Computed values

layered perovskite strontium pyroniobate (Cmc2_1)
functional: DFT (r2SCAN)
volume: 13.9 Å³ per atom
lab value: volume = 13.58 Å³/atom (diffraction)

Heusler Ru2TiSn
functional: optB88-vdW
volume: 15.5 Å³ per atom

scheelite-type calcium wolframate, on the r2SCAN structure
functional: AFQMC
remark: in a supercell of 12 atoms, carried to the infinite crystal by the RPA
volume: 12.9 Å³ per atom
lab value: volume = 13.03 Å³/atom (diffraction)

double perovskite Ca2AlNbO6
functional: BLYP
volume: 11.6 Å³ per atom

iron(II) pyroborate (P-1)
functional: r2SCAN+rVV10
volume: 9.9 Å³ per atom

corundum-type dititanium trioxide (R-3c)
functional: DFT (r2SCAN)
volume: 10.4 Å³ per atom
lab value: volume = 10.53 Å³/atom (diffraction)

orthorhombic LuFeO3 (Pnma)
functional: BEEF-vdW
volume: 11.3 Å³ per atom
lab value: volume = 10.94 Å³/atom (diffraction)

NH4Cl (P-43m)
functional: BEEF-vdW
volume: 10.3 Å³ per atom